| Compound | Symmetry | System | Method | Calculated VBM–CBM gap [eV] | measured |
|---|---|---|---|---|---|
| Hg2InBi5 | Cm | - | HSE06 | 0.0 | - |
| rosiaite-type lead metaantimonate | - | at 7.5 GPa | MS2 | 2.0 | PbSb2O6 (P-31m) at ambient pressure: band gap 3.54 eV (powder, UV-vis diffuse reflectance) |